DFT results

Within the learned potential PET-MAD, at its own relaxed structure and not DFT's, BiHPt (P6₃/mmc, hexagonal) is found to have a V0 (MLIP-relaxed structure) of 18.54 Å³/atom, a formation energy from a machine learning potential at its own optimized geometries of 0.144 eV/atom and a ΔE_MLIP vs. competing phases (all phases MLIP-relaxed) of 330 meV/atom. Within r2SCAN, Be₂IrRu (Fm-3m, cubic) is found to have a volume per atom of 11 Å³/atom. Bi₂CCa₆O (Fm-3m, cubic) was studied in r2SCAN+rVV10, where its Raman shift of the most intense peak equals 75 1/cm, its absolute Raman efficiency of the dominant line at wavenumbers greater than 50 cm⁻¹ equals 4143.2 10⁻⁹ per cm and steradian, its combined scattering efficiency of all Raman peaks above 50 cm⁻¹ (longitudinal optical phonons omitted) equals 9914.3 10⁻⁹ per cm and steradian, its area fraction of the most intense Raman band among all bands above 50 cm⁻¹ (excluding longitudinal modes) equals 42 % and its ω_max(Γ) without LO-TO splitting equals 466 1/cm. Within r2SCAN+rVV10, Li₂S₄SiSn (I-42m, tetragonal) is found to have an E_form of -1.0 eV/atom. Ga₂MgTe₄ (I-4, tetragonal) was studied in evGW0 from r2SCAN, where its lowest direct quasiparticle bandgap at the evGW₀ level equals 2.93 eV. Dy₂S₆Sc₃ (C2/c, monoclinic) was studied in r2SCAN, where its elastic shear modulus equals 55 GPa and its E equals 135 GPa. BaCdSe₂ (P3m1, trigonal) was studied in r2SCAN+rVV10, where its E_form equals -1.4 eV/atom. BeGeN2 (I-42d) was studied in G₀W₀@r2SCAN (with r2SCAN's spin-orbit coupling added), where its calculated minimum direct band gap (G0W0+SOC) equals 5.05 eV and its calculated G0W0+SOC direct–fundamental gap difference equals 0.07 eV. Within r2SCAN, Ge₃LuO₉Rb₃ (P2₁2₁2₁, orthorhombic) is found to have a volume per atom of 18 Å³/atom. Measurements on In0.5Al0.5P (zincblende random alloy, F-43m) find a smallest direct gap of 2.6 eV (film, low-temperature optical absorption). Within HSE06, AlInP₂ (Pmc2₁, orthorhombic) is found to have a calculated lowest direct bandgap of 2.41 eV. Ba₄BiNTe (I4mm, tetragonal) was studied in r2SCAN+rVV10, where its D_calc equals 5.77 g/cm³, its signed distance to the hull of all other phases (positive above) equals 49 meV/atom and its cohesive energy of the solid equals 4.01 eV/atom. Within r2SCAN, from the optical spectrum, BaGe₃ (P6₃/mmc, hexagonal) is found to have a free-carrier plasma frequency ωp of 5.68 eV. Cl₃Cs₄SbZn (Pmn2₁, orthorhombic) was studied in a calculation of effective masses (r2SCAN on HSE06's structure, without spin-orbit coupling), where its average hole effective mass equals 0.30 m0, its electron DOS mass equals 0.33 m0, its electron effective mass in the lightest direction equals 0.14 m0, its electron effective mass in the heaviest direction equals 1.38 m0, its energy of the next band above the CBM at the same k-point, relative to the CBM equals 0.37 eV and its DOS effective mass md* for holes equals 0.64 m0. Ca2TiO4 (P42/ncm) was studied in r2SCAN, where its net magnetic moment μ equals 0.0 μB/atom. Nb3Mo2 (I4/mmm) was studied in r2SCAN, where its spectral bandwidth of optical hyperbolicity equals 0.00 eV, its CIELAB chroma C*ab equals 1, its CIE L* equals 82, its a* equals 1, its CIE 1976 colour parameter b* equals 0.00 and its smallest principal plasma frequency ħω_p equals 6.61 eV. As measured, SnSe (Pnma) has a hole mass of 0.15 m_e (orthorhombic, distorted NaCl). Within r2SCAN, alpha-SnSe (Pnma) is found to have an electron DOS mass of 0.47 m0, an electron effective mass in the lightest direction of 0.22 m0, an electron effective mass in the heaviest direction of 0.48 m0, an energy of the next band above the CBM at the same k-point, relative to the CBM of 0.82 eV, a DOS effective mass md* for holes of 1.06 m0 and a mh* along the lightest direction of 0.29 m0.